DFT results

According to r²SCAN, Ni7Ru (Fm-3m) has a spin polarization near E_F of -65.95 % and a maximum local spin moment of 1.470 Bohr magnetons. According to HSE06@PBE, ordered Mg0.5Zn0.5O (R3m) (-1.5% biaxial strain in the (10-10) plane) has a calculated band gap of 3.5 eV. Experiment gives Mg0.5Zn0.5O (alloy, P63mc) a band gap of 4.5 eV (film). According to GGA-PBE, lead tin titanium oxide (Pb2SnTiO6) (R3m) has a cell volume per atom of 14 Å^3/atom. At the LDA level, MoSSe (P-6m2) (at 2 GPa) shows a min. optical phonon freq. at Γ (imag. as negative) of 39.48 cm^-1. According to r²SCAN, titanium vanadium silicide (TiVSi2) (Pmmm) (+1.2% shear strain between [100] and [010]) has a ⟨d_NN⟩ of 2.533 angstrom, a shortest V–neighbor distance in the first coordination shell of 2.533 angstrom and a largest V–ligand distance in the first coordination shell of 2.815 angstrom. According to GGA-PBEsol, yttrium oxide (Y2O3) (Pccn) has a relative energy vs. the P42/mcm polymorph of -166.7 meV/atom. According to HSE06@PBE, InGaP2 (P3m1) has a calculated band gap of 1.3 eV. Experimentally, Ga0.5In0.5P (alloy, F-43m) has a band gap of 1.92 eV (298 K, totally disordered alloy, near 1:1 Ga:In). According to PBE+U, GdWBC (Pnma) has an a-axis lattice constant of 5.712 angstrom, a cell parameter along the b axis of 3.821 angstrom and a lattice constant c of 10.64 angstrom. At the LDA (VWN) level, gallium arsenide (GaAs) (Pa-3) (on the lattice of InAs) shows a calculated band gap of 0.0 eV. As measured, unstrained GaAs (phase not stated) has a band gap of 1.4 eV (n+ layer, rounded value). At the revPBE+D3(BJ) level, ordered In0.5Ga0.5N (Cm) (-3% uniaxial strain along [001]) shows a calculated smallest direct gap of 0.596 eV. As measured, In0.5Ga0.5N (alloy, wurtzite, P63mc) has a band gap of 1.75 eV (film, 295 K, optical absorption). According to GGA-PBE, Hf3Ge3N8 (R3) has a conduction-band effective mass of 0.32 m_e. At the r²SCAN level, K2SnF6 (Fm-3m) shows a calculated smallest direct gap of 6.478 eV. At the optB88-vdW level, Ta3SbO10 (Pmm2) shows a calculated band gap of 1.0 eV. According to LDA, BN (P-6m2) (+0.5% uniaxial strain along [11-20]) has a calculated smallest direct gap of 4.281 eV. In experiments on BN (hexagonal (layered), P63/mmc), the smallest direct gap is 6.42 eV (film, 300 K, photocurrent excitation spectroscopy). At the GGA-PBE level, delta-TaN (Fm-3m) shows a density of states within about 0.2 eV of the Fermi energy of 0.420 states/eV per atom. At the GW (G0W0@PBE) level, SnGeSi6 (R3m) (at 2 GPa) shows a calculated band gap of 0.5 eV.